First-principles data

HSE12 predicts that Pt3Mg2In intermetallic (P4/mmm) has a density of electronic states g(E) within roughly 0.4 eV on either side of the Fermi level of 0.216 states/eV per atom.
GGA-PBEsol predicts that MnFePt2Ni4 intermetallic (P-4m2) (superlattice with a 1 + 1 repeat) has a V/N of 12.0 Å^3/atom.
Experiment gives CrP (Pnma) a formation enthalpy of -106.7 kJ/mol (298 K). r²SCAN+rVV10 gives chromium phosphide (P63/mmc) (remark: doubtful: it includes the strain energy of another functional's geometry) an E_f of -0.42 eV/atom.
DSH gives LaCl2I (P21/m) a calculated bandgap energy of 4.99 eV.
HSE gives YGe3 (yttrium germanide) (Cmcm) a calculated bandgap energy of 0.00 eV.
GGA-PBEsol predicts that Ag3Sn intermetallic (Imm2) has a reflectance R at λ = 589 nm of 76.19 %, a n at 589 nm of 1.694, an extinction coefficient at 589 nm of 4.604, a n at 193 nm of 0.982 and an extinction coefficient at 193 nm of 1.587.
r²SCAN+rVV10 gives Nb6CoRh intermetallic (Pm-3) (superlattice with a 1 + 1 repeat) a V/N of 16.5 Å^3/atom.
sX-LDA gives KAlSb (potassium aluminum antimonide) (C2/m) a calculated bandgap energy of 0.58 eV.
PET-OMAD-S (machine-learned potential) gives AlS (I4/mmm) an E_f of -0.79 eV/atom.
Experimentally, FeCoRuGe (F-43m) has a saturation moment per atom of 1.25 μB (5 K, isothermal magnetisation). GGA-PBEsol predicts that FeCoRuGe (F-43m) (1 + 1 superlattice) has a magnetic moment of 1.15 μB/atom.
MS-B86bl gives MgHf2 intermetallic (R-3m) a density of electronic states g(E) within roughly 0.4 eV on either side of the Fermi level of 0.630 states/eV per atom.
GGA-PBEsol gives Zr2Ti2Mn3Rh (P4mm) (2 + 2 superlattice) an E_f of -0.34 eV/atom.